Calculated properties

PET-OMat-S (machine-learned potential) predicts that tetragonal intermetallic WNi₃AlGa (space group P4mm) has a compression modulus of 183 GPa. r²SCAN+rVV10 predicts that LaRhPtSi2 (space group P4/nmm) has an average volume per atom of 17.7 Å^3/atom. PBEsol gives trigonal copper aluminum fluoride (CuAlF₆) (space group P-3) (remark: doubtful) an average volume per atom of 11.1 Å^3/atom. r²SCAN gives rhombohedral In₃Ga₄Sb₃As₄ (space group R3m) ((10-10) in-plane biaxial strain of -3%) a lattice constant a of 4.324 Å, a unit-cell parameter c of 71.46 Å, a D_calc of 5.700 g cm⁻³, an average nearest-neighbor distance of 2.529 Å, a d_min(As–first shell) of 2.413 Å and a longest As bond length in the first coordination shell of 2.619 Å. LDA predicts that tetragonal RbKBrI (space group P4/mmm) (+1.6% (110) biaxial strain, out-of-plane dimension fixed) has an E_strained − E_unstrained of 2.655 meV atom⁻¹ and an average in-plane stress (tensile positive) of 0.643 GPa. LDA gives orthorhombic titanium chloride (TiCl₂) (space group Fmm2) ((010) in-plane biaxial strain of -0.5%) a computed lowest direct band-gap energy E_dir of 1.110 eV. PBEsol predicts that orthorhombic Cu₂ZnSiSe₄ (space group Pmn2₁) has an average volume per atom of 20.8 Å^3/atom. HSE06+D3 predicts that monoclinic C₃IN (space group P2₁/m) has an average volume per atom of 23.1 Å^3/atom. HSE06 predicts that monoclinic Ag₂CdSnSTe₃ (space group Cm) (ordered Cm structure with 67% unlike-atom pairs) has a computed Eg of 0.65 eV. HSE06 predicts that monoclinic intermetallic PtTi (space group C2/m) (remark: doubtful: it includes the strain energy of another functional's geometry) has a heat of formation of -0.94 eV per atom. r²SCAN predicts that ThPb (space group I41/amd) has an average volume per atom of 30.8 Å^3/atom. When it is measured, the volume is 29.15 Å³/atom (diffraction). r²SCAN predicts that rhombohedral intermetallic WRu₄NiAl₂ (space group R-3m) ((10-10) in-plane biaxial strain of +1.2%) has a mean density of states in a window of roughly ±0.2 eV centred on EF of 0.663 states/eV per atom, an E_strained − E_unstrained of 5.568 meV atom⁻¹ and an average in-plane stress (tensile positive) of 5.394 GPa.